* S (space group P3121): PBE+D4 hole effective mass mh* harmonically averaged over directions 0.729 m_0
* SnSi7 (010) (space group Cmm2, #35), 9.5 Å film, hydrogen-capped: PBEsol nucleus-to-nucleus film thickness excluding hydrogen atoms 8.267 Å, minimum interatomic distance excluding H atoms 2.348 Å
* Ni2CoSi6 (11-20) (space group P-3m1, #164), 7.6 Å film: PBE mean nearest-neighbour distance 2.323 Å, extent of the slab's atomic coordinates along the surface normal 5.828 Å, closest atom–atom distance 2.290 Å
* Heusler GaPd2Li: PBEsol (remark: doubtful) average DOS within approximately ±0.4 eV of the Fermi level 0.361 states/eV per atom
* Bi4SbAs3Se6Te6 (space group Pm, #6): PET-OMat-S+D3(BJ) (machine-learned potential) average volume per atom 28.3 A^3/atom
* β-gallium(III) oxide (110) (space group C2/m, #12), 9.0 Å film: PBE (remark: doubtful: the cells may differ in a second way, such as a distortion that only some of them made, so their differences needn't come from the stated change) surface energy σ 1.28 J m⁻²
* Rh (space group Fm-3m), (111) surface, 19.7 Å film: SevenNet-l3i5 (machine-learned potential) surface energy σ 1.56 J m⁻²
* BiNb6Sb (space group Pm-3, #200), tin-for-antimony substitution (SnSb), 1 in 4: r²SCAN energy of substitution 0.46 eV
* Ga3AsSb2 (space group I-4m2, #119): r²SCAN average volume per atom 26.8 A^3/atom
* chalcopyrite silver aluminium telluride (110), 13.2 Å film: HSE06@PBE calculated E_gap 2.11 eV [experiment: bulk AgAlTe2 (chalcopyrite, I-42d): band gap 2.2 eV]
* orthorhombic strontium hafnate (space group Pnma, #62): PBEsol formation enthalpy -3.43 eV/atom [experiment: formation enthalpy -1784 kJ/mol (298 K, Kubaschewski's thermochemical tables)]
* RuCoAl2 (space group P4/mmm, #123): PBE density 7.005 g/cm^3, mean nearest-neighbour distance 2.545 Å, average bond length from Ru to its 8 closest atoms 2.545 Å, average bond length from Co to its 8 closest atoms 2.545 Å
* VNb2CN2 (space group I4/mmm, #139): r²SCAN average DOS within approximately ±0.2 eV of the Fermi level 0.499 states/eV per atom
* cubic silver(I) oxide (111), 5.6 Å film: PBE electron affinity (EA) 4.73 eV
* A15 niobium-germanium (space group Pm-3n, #223): r²SCAN (remark: doubtful) average DOS within approximately ±0.4 eV of the Fermi level 0.969 states/eV per atom
* CdMgSe2 (110) (space group I-42d, #122), 6.4 Å film: PBE+D3(BJ) (remark: doubtful: it includes the strain energy of another functional's geometry) surface energy σ 0.61 J m⁻²
* hexagonal rhenium diboride (10-10) (space group P63/mmc, #194), 10.1 Å film: r²SCAN+D3(BJ)-ATM calculated E_gap 0.00 eV
* stannous oxide (space group Pmn21, #31), fluorine-for-oxygen substitution (FO), under -0.5% of biaxial strain in the (010) plane, 25% F: revPBE+D3 calculated largest energy gap near the Fermi level 1.116 eV, calculated energy separation between the highest filled and lowest empty states 0.000 eV [experiment: undoped SnO (P4/nmm): band gap 0.7 eV (indirect, approximate)]
* HgCdRb2F6 (space group Fm-3m, #225): SevenNet-0 (machine-learned potential) (remark: doubtful: the cell and its end members may not have kept one structure) mixing enthalpy with respect to Pm-3m RbCdF3 and Pm-3m RbHgF3 3.032 meV atom⁻¹
* Ni2Pt (100) (space group Immm, #71), 4.0 Å film: PBEsol total magnetic moment per atom 0.70 μB per atom
* indium(I) chloride (001) (space group Cmcm, #63), 6.7 Å film: r²SCAN calculated E_gap 2.31 eV
* WC-type tantalum monocarbide (11-20), 10.6 Å film: PET-MAD-S 1.6 (machine-learned potential) surface energy σ 2.79 J m⁻² [experiment: TaC (phase not stated): mean surface energy 1.29 J/m² (1373 K)]
* WSTe (space group R3m, #160), 2D form, 1 layer: rVV10 calculated lowest direct bandgap 1.684 eV
* AlNO4 (space group I-4), (100) surface, 9.2 Å film: PBE+D3 surface energy σ -0.58 J m⁻²